Simulation summary

r2SCAN+D3(BJ)-ATM predicts that scheelite-type lutetium orthovanadate (I4_1/a) (ε_biax = +0.5% in the (110) plane) has a calculated minimum vertical band gap of 2.919 eV. In experiments on unstrained LuVO4 (I41/amd), the band gap is 3.87 eV (luminescence excitation spectra). r²SCAN predicts that CaMgS2 (P4/mmm) (+2.4% biaxial strain in the (001) plane) has a volume of 21.4 Å^3/atom. GGA-PBEsol predicts that LaLuSbTe (R3m) has a mean ρ_0 × λ over crystal directions of 19.95 10⁻¹⁶ Ω m², a resistivity–mean free path product in the basal plane of 20.98 10⁻¹⁶ Ω m², a ρ × λ parallel to the c axis of 18.18 10⁻¹⁶ Ω m², a Hill-averaged Poisson ratio of 0.278, a v_L (polycrystal) of 3.719 km s⁻¹ and an aggregate shear-wave velocity V_S of 2.063 km s⁻¹. GGA-PBEsol predicts that LiMoTa2 (P4/mmm) has a formation enthalpy of 0.24 eV atom⁻¹. PET-OMat-S (machine-learned potential) predicts that B4Ca2NNi4O (Cmmm) has an incompressibility of 160 GPa. SOGGA11 predicts that AuGaMg2Sr (I4mm) has a N(E) within ~0.2 eV of E_F of 0.653 states/eV per atom. SevenNet-l3i5 (machine-learned potential) gives ZnB2O4 (zinc metaborate) (Cccm) a formation enthalpy of -1.89 eV atom⁻¹. r²SCAN predicts that CoReRhSi (F-43m) has a net spin moment of 1.13 μ_B/atom. HSE predicts that Sb2SeSn2Te4 (Cm) has a ΔH_mix relative to Sn2Sb2Se5 (Cm) and Sn2Sb2Te5 (Cm) of 15.79 meV atom⁻¹. r²SCAN gives ordered Ba0.75Ca0.25 (Pmm2) a N(E) within ~0.2 eV of E_F of 1.421 states/eV per atom, a ħω_p (directional average) of 1.675 eV and a mean ρ_0 × λ over crystal directions of 47.23 10⁻¹⁶ Ω m². PET-MAD-S 1.6 (machine-learned potential) predicts that CaIn2Mg2N4 (Cm) has a volume of 14.5 Å^3/atom. r²SCAN predicts that TiPtSi (F-43m) (+0.5% biaxial strain in the (001) plane) has a lowest optical phonon frequency at Γ (imaginary shown as negative) of 254.2 cm^-1, an isotropic average of the lattice thermal conductivity tensor at 300 K of 28.16 W m-1 K-1, a basal-plane (⊥ c) lattice thermal conductivity at T = 300 K of 27.89 W m-1 K-1, a lattice contribution to the c-axis thermal conductivity at 300 K of 28.72 W m-1 K-1 and an isotropic average of the lattice thermal conductivity tensor at 300 K in the absence of isotopic disorder of 29.51 W m-1 K-1. WC predicts that AlIn2N4Sc (R3m) (ε_biax = +2% in the (0001) plane) has a calculated minimum vertical band gap of 1.636 eV. r²SCAN gives Cs2V2TeSSe4 (P1) a formation enthalpy of -0.97 eV atom⁻¹. HSE06+D3 gives ordered InSe0.5S0.5 (P3m1) a calculated E_g of 1.50 eV. LDA predicts that MnPd5 (Cmmm) has a net spin moment of 0.77 μ_B/atom. LDA predicts that CdSc2SeTe3 (P1) has an aggregate shear-wave velocity V_S of 1.287 km s⁻¹ and an elastic-constant Debye temperature T_D of 135.4 K. GGA-PBEsol predicts that CrB-type scandium monosilicide has a N(E) within ~0.2 eV of E_F of 0.520 states/eV per atom and an avg. Fermi velocity v_F of 4.221 10⁵ m/s. GGA-PBEsol gives B2Co3Fe (Fmm2) a N(E) within ~0.4 eV of E_F of 0.962 states/eV per atom, a near-E_F spin polarization of -45.08 %, a VRH shear modulus G of 109.9 GPa, a Hill Young's modulus E_H of 290.8 GPa, a maximum zone-centre phonon frequency ω_max of the modelled cell of 554.4 cm^-1 and a maximum local spin moment of 1.947 Bohr magnetons. PET-OMAD-S (machine-learned potential) predicts that KS2Y (R-3m) (ε_biax = +1% in the (11-20) plane) (remark: without LO-TO splitting) has a highest optical phonon frequency at Γ of 265 cm^-1. rVV10 gives HfPtSe6Zr (P3m1) (ε_biax = -0.5% in the (0001) plane) (remark: without LO-TO splitting) a highest optical phonon frequency at Γ of 249 cm^-1. HSE predicts that ordered In0.2Al0.8P (R3m) (ε_biax = -0.5% in the (0001) plane) has a calculated minimum vertical band gap of 2.886 eV. r²SCAN gives La2LiS8Y3 (P1) a CBM effective mass of 0.75 mₑ. GGA-PBEsol gives BaMgO2 (P4/mmm) a volume of 16.4 Å^3/atom.